Calculated properties

crystal, space group, case, theory, calculated band gap [eV], expt.
Ca2NBr, #166, -, r2SCAN+rVV10, 2.74, -
Zn2RuC6N6, #162, -, r2SCAN meta-GGA, 3.07, -
AgSrP, #194, start: r²SCAN, GW (G₀W₀@r2SCAN), 0.89, -
PbCaSr, #166, -, HSE06 hybrid DFT, 0.93, -
CsMn4AsSe3, Amm2, -, HSE06 hybrid DFT, 2.52, -
SrYPt2, Cmcm, -, DFT (PBE), 0.00, -
Co3O2F4, #12, -, r2SCAN meta-GGA, 0.53, -
WCl3, #148, -, r2SCAN+U+rVV10, 4.14, -
Lu2SbO3Br3, C2/m, -, HSE06 hybrid DFT, 2.81, -
Pd3K2Te4, #69, -, HSE06 hybrid DFT, 0.72, -
BeP2O6, #96, -, GW (G₀W₀@r2SCAN), 9.87, -
spinel CdGa2O4, Fd-3m, -, HSE06 hybrid DFT, 3.40, "band gap = 3.5 eV (powder, diffuse reflectance)"